crystal, space group, case, method, remark, result, measured
Hf3TaSSe7, Cm, -, PBE, -, electronic density of states near the Fermi level (within about 0.4 eV) 0.289 states/eV per atom, -
Fe4Re4Hf2CdMg, No. 1, -, rev-vdW-DF2, -, magnetic moment per atom 0.32 μ_B/atom, -
In2BAs3, No. 156, "Ge incorporated on the B sublattice, under +3% of biaxial strain in the (0001) plane (on the ordered crystal's own axes), 1 in 4", revPBE, doubtful: it includes the strain energy of another functional's geometry, energy of substitution -2.08 eV, -
Pb4AgO4Cl, No. 85, "free-standing 2D crystal, 2 layers", rev-vdW-DF2, -, ionisation energy 5.75 eV, -
AlAg(100) slab, No. 10, 8.6 Å film, PET-MAD-S 1.6 (machine-learned potential), -, surface energy σ 1.06 J m⁻², -
Sn2TiS6, No. 12, "free-standing 2D crystal, 2 layers", PBE+D3(BJ), -, cleavage energy Ecl 0.37 J m⁻², -
Ga2NP(11-20) slab, No. 160, 7.0 Å film, vdW-DF-cx, -, ionisation energy 5.20 eV, -
RuZrP(010) slab, No. 62, 5.8 Å film, r²SCAN, -, calculated band gap 0.00 eV, "bulk RuZrP (Pnma): band gap = 0 eV (a metal, no gap)"